Computed values

Task: estimate the PET-MAD-S 1.6 (machine-learned potential) result for Ti2InC MAX phase ([11-20] axis strained uniaxially by +1.5%).
Answer: total energy per atom referenced to zero strain 2.345 meV per atom and tension-positive uniaxial stress 3.379 GPa

Q: What does r2SCAN meta-GGA give for vacancy-ordered double perovskite rubidium hexaiodoplatinate (-3% biaxial strain parallel to (001))?
A: The lowest zone-center optical phonon frequency (negative if imaginary) is -29.08 cm⁻¹.

Q: What does GW (G0W0@PBE) give for HfZrO4 in P-4m2 (-3% biaxial strain in the (001) plane, other dimensions held)?
A: The calculated energy band gap is 5.93 eV.

Task: estimate the r2SCAN meta-GGA result for SnGeSi10 in Cm (-2% biaxial strain parallel to (100)).
Answer: cell parameter a 6.831 Å, cell parameter along the b axis 11.53 Å, c-axis lattice parameter 6.658 Å, volumetric mass density 3.162 g/cm3, mean nearest-neighbour distance 2.342 Å and shortest Sn nearest-neighbour distance 2.516 Å

Q: What does DFT (PBEsol) give for NaLiNb2O6 in R3?
A: The average electron effective mass is 1.29 m_e.

Q: What does PBE0@PBE give for ordered Mg0.5Zn0.5O in R-3m ([0001] axis strained uniaxially by -1.2%)?
A: The calculated lowest direct band-gap energy E_dir is 5.279 eV.
When Mg0.5Zn0.5O (alloy, P63mc) is measured, the band gap is 4.5 eV (film).

Task: estimate the PET-OMAD-S (machine-learned potential) result for ordered Hf0.5Ti0.5Ge in Amm2 (+1% biaxial strain parallel to (001)).
Answer: total energy per atom referenced to zero strain 2.484 meV per atom and average in-plane normal stress (+ tensile, − compressive) 2.361 GPa

Q: What does HSE06@PBE give for rocksalt cesium fluoride in Fm-3m (+1% biaxial strain parallel to (001))?
A: The calculated energy band gap is 7.44 eV.
In experiments on unstrained CsF (rocksalt, Fm-3m), the band gap is 9.9 eV.

Q: What does PBE+D3(BJ) give for WMo2ReS8 in P-6m2 ([11-20] axis strained uniaxially by +3%)?
A: The c-axis lattice parameter is 23.86 Å, the volumetric mass density is 6.480 g/cm3, the mean nearest-neighbour distance is 2.391 Å, the shortest Re nearest-neighbour distance is 2.381 Å, the maximum first-shell Re–neighbour separation r_max is 2.392 Å and the average transverse strain is -0.549 %.

Q: What does GW (G0W0@PBE) give for AsF5 (arsenic pentafluoride) in I4/m (-0.5% biaxial strain parallel to (001))?
A: The calculated lowest direct band-gap energy E_dir is 7.855 eV.

Q: What does DFT (PBEsol) give for ordered Mg0.375Zn0.625Te in Pm?
A: The formation energy from the elements is -0.54 eV atom⁻¹.

Q: What does PET-OMat-S (machine-learned potential) give for rock-salt LaP in Fm-3m (+2.4% biaxial strain in the (001) plane)?
A: The volume per atom is 28.8 A^3/atom.
Measurements on unstrained LaP (Fm-3m) find a volume of 27.18 Å³/atom (diffraction).

Q: What does DFT (PBE) give for MgS2 in R-3m (initial space group R-3m) (remark: doubtful)?
A: The mean electronic dielectric constant ε∞ is 6.031 and the mean long-wavelength refractive index is 2.456.

Task: estimate the DFT (PBE) result for ordered Hf0.25Ti0.75S2 in P-4m2 (lattice parameters set to HfZr3S8 values) (remark: doubtful: the gap is so narrow that the bands may be inverted).
Answer: hole effective mass mh* harmonically averaged over directions 0.257 m_e

Q: What does r2SCAN meta-GGA give for a sheet of CeLaTe6 (+1% biaxial strain in its plane) (remark: doubtful)?
A: The E_vac − EF is 5.08 eV.

Q: What does DFT (PBEsol) give for HfZrGe2Se8 in C222 (2 GPa)?
A: The volume per atom is 23.7 A^3/atom.